DFT results

Q: What does HSE06@PBE give for 6H-zinc monosulfide?
A: The calculated widest gap near the Fermi level is 3.446 eV and the calculated gap between filled and empty levels is 3.446 eV.
Experimentally, ZnS (P63mc) has a band gap of 3.84 eV (6H).

Q: What does DFT-PBE give for the neutral Te vacancy (5-fold site) in Cs2Te3 in Cc (supercell of 30 atoms, under cesium-rich conditions)?
A: The formation energy is 0.0 eV.

Task: estimate the MACE-MPA-0 (machine-learned potential) result for Ti4AlSi3 in I4/mmm.
Answer: formation energy -0.5 eV/atom

Task: estimate the DFT-PBEsol result for the (110) surface of IrO2 in P42/mnm (9.5 Å film).
Answer: density of states within about 0.2 eV of the Fermi level 0.670 states/eV per atom

Task: estimate the DFT-HSE06 result for a (001) thin film of lead monosulfide (PbS) (thickness ~15 Å, Cd replacing the outermost Pb atoms).
Answer: calculated band gap 0.2 eV

Task: estimate the DFT-PBE result for Fe3Ni4 in C2/m.
Answer: calculated band gap 0.0 eV

Q: What does DFT-PBE give for Zn6SSe5 in Cm?
A: The shortest distance between two atoms is 2.378 Å.

Task: estimate the DFT-PBE result for a (10-10) slab of NiAu in R-3m (5.7 Å thick).
Answer: work function 5.1 eV

Q: What does DFT-PBEsol give for Cd2SSe in P3m1?
A: The calculated widest gap near the Fermi level is 0.660 eV and the calculated gap between filled and empty levels is 0.660 eV.

Task: estimate the DFT (LDA) result for O-site F (site 2 of 5) in monoclinic scandium sesquioxide (on 1 of 18 sublattice sites) (remark: doubtful: it includes the strain energy of another functional's geometry).
Answer: substitution energy 0.7 eV

Q: What does DFT-PBEsol give for Pt-site Au in W6RhPt in P4/mmm (on 1 of 4 sublattice sites)?
A: The density of states within about 0.4 eV of the Fermi level is 0.830 states/eV per atom.

Task: estimate the DFT-PBEsol result for a (111) thin film of nickel (Ni) (film thickness ~10 Å).
Answer: magnetic moment 0.7 μB/atom

Task: estimate the DFT-PBEsol result for Ge2N2O in Cmc21.
Answer: volume 14 Å³/atom
Experiment gives it a volume of 13.68 Å³/atom (diffraction).

Task: estimate the MACE-MPA-0 (machine-learned potential) result for rock-salt YBi in Fm-3m.
Answer: bulk modulus 52 GPa

Task: estimate the optB88-vdW result for a (1 0 0) slab of TiNiGe2 in Pmn21 (3.9 Å thick).
Answer: density of states within about 0.2 eV of the Fermi level 0.586 states/eV per atom

Q: What does DFT-r2SCAN give for Ti-site vanadium in Hf3ZrTi2N6 in P-1 (on 1 of 4 sublattice sites) (remark: doubtful)?
A: The net spin moment of the cell is 1.317 μB.

Task: estimate the CHGNet 0.3.0 (machine-learned potential) result for sodium indate (NaInO2) in R-3m.
Answer: volume 13 Å³/atom

Q: What does DFT-PBE give for the (10-10) surface of α-Ta2C in P-3m1 (10.8 Å film)?
A: The calculated band gap is 0.0 eV.
In experiments on bulk Ta2C (P-3m1), the band gap is 0 eV (a metal, no gap).

Task: estimate the PBE+D3 result for a (11-20) slab of ordered Si0.5Ge0.25Sn0.25 in R3m (8.3 Å film with H-terminated surfaces).
Answer: electron affinity 3.3 eV

Task: estimate the HSE06@PBE result for Na2Ga2Se3 in C2/m.
Answer: calculated widest gap near the Fermi level 1.834 eV and calculated gap between filled and empty levels 1.834 eV

Task: estimate the DFT-PBEsol result for the neutral O vacancy (site 2 of 3) in ordered Sn0.75Ge0.25O2 in Cmmm (24-atom supercell).
Answer: mean outward shift of the defect site's first shell of neighbours -0.154 Å and largest shift of a host atom 0.620 Å

Q: What does optB88-vdW give for diamond-cubic germanium?
A: The calculated band gap is 0.0 eV.

Task: estimate the PBE0@PBE result for a (1 1 0) slab of ordered GaSe0.5S0.5 in Pmn21 (10.4 Å thick).
Answer: ionization potential 6.4 eV

Task: estimate the r2SCAN+D4 result for a neutral N vacancy (next to 3 Ga and 1 In) in InGaN2 in R3m (28-atom cell).
Answer: calculated widest gap near the Fermi level 1.716 eV and calculated gap between filled and empty levels 0.000 eV
In experiments on In0.5Ga0.5N (alloy, wurtzite, P63mc), the band gap is 1.75 eV (film, 295 K, optical absorption).

Task: estimate the revTPSS result for I substituting for Te (next to 3 W) in TaWSe2Te2 in P3m1 (12.5% I).
Answer: density of states within about 0.4 eV of the Fermi level 0.463 states/eV per atom

Q: What does DFT-r2SCAN give for SnWO4 in I41md?
A: The volume is 12 Å³/atom.
When SnWO4 (Pnna) is measured, the volume is 13.65 Å³/atom (diffraction).

Task: estimate the DFT-PBE result for CoCu2 in Fm-3m.
Answer: volume 14 Å³/atom

Q: What does DFT-PBEsol give for a (11-20) slab of GaAlPAs in P3m1 (5.9 Å thick)?
A: The calculated band gap is 0.9 eV.

Task: estimate the DFT-PBE result for a (110) thin film of wolfram (W) (thickness ~11 Å, Fe replacing the outermost W atoms).
Answer: density of states within about 0.2 eV of the Fermi level 0.870 states/eV per atom, spin polarisation near the Fermi level -8.99 % and largest spin moment on one atom 2.514 μB

Q: What does PBE+D3(BJ) give for a nanosheet of Sb2S2BrI in Pmn21 (1-layer)?
A: The formation energy is -0.5 eV/atom.

Q: What does PBE+D3(BJ) give for a (0001) slab of trilithium bismuthide (Li3Bi) in P63/mmc (8.5 Å thick)?
A: The ionization potential is 2.8 eV.
In the lab, Li3Bi (Fm-3m) shows an ionisation energy of 3.6 eV (photoemissive threshold).

Task: estimate the HSE06@PBE result for a (1 1 0) slab of SnSeS in Imma (8.1 Å thick).
Answer: calculated smallest direct gap 1.416 eV